Calculated properties

Formula; Symmetry; Case; Functional; Remark; Mean atomic volume [Å3/atom]; expt.
LiBiO2; R-3m; -; SevenNet-0 (machine-learned potential); -; 13.7; LiBiO2 (Ibam): volume = 14.51 Å³/atom (diffraction)
rhombohedral Si2CGe; R3m; +1% biaxial strain in the (0001) plane; PET-OMat-S (machine-learned potential); -; 15.5; -
W2MoReS8; P3m1; -1.6% biaxial strain in the (0001) plane; PBE+D3(BJ); -; 16.8; -
RbPbInP2; P-4m2; -; PBE+D3; -; 36.6; -
zinc blende NbN; F-43m; -; PBEsol; -; 13.1; NbN (Fm-3m): volume = 10.52 Å³/atom (diffraction)
K3Mo2O7I; P63/mmc; -; PET-OMat-S (machine-learned potential); -; 20.8; -
tetragonal MnFe; P4/mmm; +0.8% uniaxial strain along [001]; r2SCAN; doubtful; 10.2; -
rhombohedral Hf5B4N; R-3m; -; r2SCAN; -; 13.4; -
zinc blende ZnSe; F-43m; +3.6% biaxial strain in the (001) plane; PBEsol; -; 23.0; unstrained ZnSe (F-43m): volume = 22.76 Å³/atom (diffraction)
triclinic AlCu; P-1; -1% uniaxial strain along [001]; PBE; -; 14.1; unstrained AlCu (C2/m): volume = 14.03 Å³/atom (diffraction)
Ga3AlPSb3; Cm; -; PET-OMat-S (machine-learned potential); -; 27.5; -
monoclinic NaLiTaNbO6; C2; +1% biaxial strain in the (100) plane; SevenNet-l3i5 (machine-learned potential); -; 13.7; -
monoclinic ordered Ge1.5Si1.5N4; Pm; -; WC; -; 11.6; -
trigonal WMoSSe3; P3m1; -; GFN1-xTB (tight binding); doubtful: it relaxed to a cell whose proportions differ from the given one's by over 8%; 18.7; -
hexagonal NiFe; P-6m2; -; PBEsol; -; 10.7; NiFe (P4/mmm): volume = 11.49 Å³/atom (diffraction)
Tl6AsSbO6; Cm; at 3 GPa; PBE; -; 20.1; -
tetragonal W2PtAl5; P4/mmm; -; r2SCAN; -; 15.0; -
geikielite (MgTiO3); R-3; at 2.5 GPa; PET-MAD-S 1.6 (machine-learned potential); -; 10.1; MgTiO3 (R-3) at ambient pressure: volume = 10.25 Å³/atom (diffraction)
Mn3Sn; P63/mmc; spins ferromagnetic; PBEsol; -; 13.3; -
Sr3ZrTi2O9; P-3m1; -1.5% uniaxial strain along [0001]; SevenNet-0 (machine-learned potential); -; 13.0; -
orthorhombic HfSn2SiO8; Pmmm; +2% biaxial strain in the (001) plane; SevenNet-0 (machine-learned potential); -; 11.9; -
B11 TiAg; P4/nmm; -; PBEsol; -; 16.6; TiAg (P4/mmm): volume = 17.17 Å³/atom (diffraction)
tetragonal BaSrTi2O6; P4/mmm; +0.75% biaxial strain in the (100) plane; rigid-ion Morse (force field); -; 12.5; -
hexagonal InN; -; -; r2SCAN; -; 15.6; volume = 15.39 Å³/atom (diffraction)
hexagonal WMoS2Se2; P-6m2; +1.5% uniaxial strain along [1-100]; PET-MAD-S 1.6+D3(BJ) (machine-learned potential); -; 19.3; -
IrNiGe2; Pmn21; +1% biaxial strain in the (001) plane; PBE; -; 15.2; -
monoclinic ordered SnS1.75Se0.25; Cm; +1% uniaxial strain along [001]; PET-OMat-S+D3(BJ) (machine-learned potential); -; 23.1; -
stannite Cu2CdSnSe4; I-42m; -; PBE+D3(BJ); -; 24.5; volume = 24.26 Å³/atom (diffraction)
γ-TiCu; P4/nmm; -; PBEsol; -; 13.8; volume = 14.22 Å³/atom (diffraction)
monoclinic TiTa2NbN4; P2/m; -; MACE-MPA-0 (machine-learned potential); -; 10.6; -
rhombohedral Li16Nb2N8O; R-3; -; SevenNet-l3i5 (machine-learned potential); -; 9.8; -
orthorhombic Hf2ZrNbO8; Pmm2; +1.5% uniaxial strain along [100]; SevenNet-l3i5 (machine-learned potential); -; 11.5; -